Calculated properties

compound; symmetry; case; functional; remark; result; experimental value
ZnSnO3; Pnc2; (010) surface, 15.6 Å film; HISS; -; calculated minimum vertical band gap 3.413 eV; bulk ZnSnO3 (R-3): optical gap 3.7 eV (at an unstated temperature, by optical absorption)
NbAu2 intermetallic; I4/mmm; W at the Nb position, 1 in 9; r²SCAN; -; substitution energy 1.32 eV; -
hafnium tin sulfide (HfSnS4); C2/c; ultrathin sheet, 1 layer; rVV10; -; hole effective mass mh* harmonically averaged over directions 0.449 m_0; -
BaIr2 intermetallic; P4_332; Si at the Ir position, 1 in 16; r²SCAN; -; density of states within about 0.4 eV of the Fermi energy 0.534 states/eV per atom; -
wurtzite-derived MgGeN2; -; Ir at the Ge position, 1 in 8; r2SCAN50; -; "calculated energy separation between the highest filled and lowest empty states 4.492 eV; total spin moment per cell 1 μ_B; maximum spin magnetic moment on a single atom 0.514 μ_B"; -
CaPtAl intermetallic; Pnma; -; PET-OMat-S (machine-learned potential); -; formation energy per atom -0.97 eV/atom; -
Ga2SSe2; Cm; (010) face, 7.5 Å film; HSE12s; -; E_vac − E_CBM 3.60 eV; -
ordered Hf0.5Ti0.5Ge2; Amm2; (010) face, 5.6 Å film; r²SCAN; doubtful: the cells may differ in a second way, such as a distortion that only some of them made, so their differences needn't come from the stated change; vacuum work function 4.50 eV; -
ZrFeCo4 intermetallic; F-43m; Al at the Fe position, 1 in 4; r²SCAN; -; "length of lattice vector a 6.753 Å; avg. dopant–NN distance (16 neighbors) 2.836 Å; per-atom volume change ΔV/V0 0.729 %"; -
BaIrRhCu intermetallic; R3m; -; GGA-PBEsol; -; magnetization M 0.17 μB/atom; -
TiNb2 intermetallic; I4/mmm; -; optB88-vdW; -; "density of states within about 0.2 eV of the Fermi energy 1.829 states/eV per atom; Fermi-surface average of vF 3.082 10⁵ m/s"; -
cadmium zinc selenide (Cd2ZnSe3); Imm2; -; HSE; -; calculated minimum vertical band gap 1.651 eV; Cd2ZnSe3 (alloy, P63mc): band gap 1.99 eV (295 K, photoluminescence)
VCr2Mn intermetallic; I4/mmm; (100) face, 10.0 Å film; optB86b-vdW; -; calculated band gap 0.00 eV; -
FeCo3Ga2 intermetallic; P4/mmm; (110) face, 8.0 Å film; r²SCAN; doubtful: it includes the strain energy of another functional's geometry; specific surface energy 1.95 J/m^2; -
BaMgCu intermetallic; P4/nmm; neutral Cu vacancy defect, 24-atom cell, from the pure elements; r²SCAN; -; E_f 0.26 eV; -
CuLa3SiS7; P6_3; As at the S position (site 3 of 3), 1 in 28; PBEsol0; doubtful; calculated width of the largest electronic gap close to EF 1.737 eV; -